According to PET-OMAD-S (machine-learned potential), AsCa2In2Sb (#6) has a mean atomic volume of 28.5 Å^3/atom. At the EAM (force field) level, Fe5Ni (#65) shows a mean atomic volume of 11.7 Å^3/atom. According to revPBE, C4SiW3 (#215) has a mean atomic volume of 12.5 Å^3/atom. At the PBEsol level, ordered Mg0.5Cd0.5S (#156) shows a mean atomic volume of 23.7 Å^3/atom. According to PET-MAD-S 1.6 (machine-learned potential), ordered Sn0.25Si0.25Ge0.5 (#160) has a mean atomic volume of 25.0 Å^3/atom. At the PET-OMat-S (machine-learned potential) level, Al3AsIn3PSb4 (#8) shows a mean atomic volume of 30.3 Å^3/atom. According to PBEsol, rock-salt PbTe has a mean atomic volume of 33.4 Å^3/atom. In the lab, it shows a volume of 33.61 Å³/atom (298 K, diffraction). According to PBE, AlCsO2 (#227) has a mean atomic volume of 17.3 Å^3/atom. In the lab, it shows a volume of 16.60 Å³/atom (diffraction). At the PET-MAD-S 1.6 (machine-learned potential) level, AlInP2Sn4 (#187) shows a mean atomic volume of 24.1 Å^3/atom. According to PBE+D3(BJ), OSn (#31) has a mean atomic volume of 18.5 Å^3/atom. Measurements on OSn (P4/nmm) find a volume of 18.13 Å³/atom (296 K, diffraction). At the PET-MAD-S 1.6 (machine-learned potential) level, Sb4AsPS4 (Cm) shows a mean atomic volume of 24.9 Å^3/atom. At the PET-OMat-S (machine-learned potential) level, As2NiSn (#160) shows a mean atomic volume of 23.4 Å^3/atom. According to LAK, Ba2HfZrO6 (P4/mmm) has a mean atomic volume of 15.1 Å^3/atom. At the PBE level, Mg2ZnPd (Fm-3m) shows a mean atomic volume of 16.8 Å^3/atom. At the PBEsol level, NaBeAs (P63/mmc) shows a mean atomic volume of 18.5 Å^3/atom. In the lab, NaBeAs (P63/mmc) shows a volume of 18.85 Å³/atom (diffraction). At the PBE level, Be2GeLiPb (#129) shows a mean atomic volume of 17.1 Å^3/atom. At the PBEsol level, As2Fe2K (#139) shows a mean atomic volume of 18.8 Å^3/atom. According to LDA, Ag2As2S3SeTe2 (#8) has a mean atomic volume of 22.6 Å^3/atom. According to MACE-MPA-0 (machine-learned potential), ClCs4N (#215) has a mean atomic volume of 60.2 Å^3/atom. According to r2SCAN, Ag2NiSn (#31) has a mean atomic volume of 16.5 Å^3/atom. At the PBEsol level, In3Ga3Sb2As4 (Cm) shows a mean atomic volume of 27.4 Å^3/atom. According to LDA, ClCsFRb (#99) has a mean atomic volume of 30.9 Å^3/atom. According to WC, NiPd2Sb4 (#8) has a mean atomic volume of 20.7 Å^3/atom. At the PET-OMAD-S (machine-learned potential) level, CTi2Zr (#194) shows a mean atomic volume of 15.2 Å^3/atom. At the PBE level, ordered Ta0.25Nb0.75Bi (#5) shows a mean atomic volume of 23.2 Å^3/atom. According to PET-OMat-S (machine-learned potential), LaIr2Si2 (P4/nmm) has a mean atomic volume of 17.8 Å^3/atom. In experiments on LaIr2Si2 (I4/mmm), the volume is 17.18 Å³/atom (diffraction). According to r2SCAN, Ag2O3SSiZn (#7) has a mean atomic volume of 14.6 Å^3/atom. According to PET-OMat-S (machine-learned potential), S2SeZn3 (#156) has a mean atomic volume of 21.3 Å^3/atom. According to PBEsol, ordered Sn0.25Ge0.75 (#156) has a mean atomic volume of 25.7 Å^3/atom. At the PET-MAD-S 1.6+D3(BJ) (machine-learned potential) level, AlInN5Sc3 (#8) shows a mean atomic volume of 10.9 Å^3/atom. At the LDA level, CoFeNi (#44) shows a mean atomic volume of 10.3 Å^3/atom. According to r2SCAN, Co5Fe6Ni (#65) has a mean atomic volume of 11.4 Å^3/atom.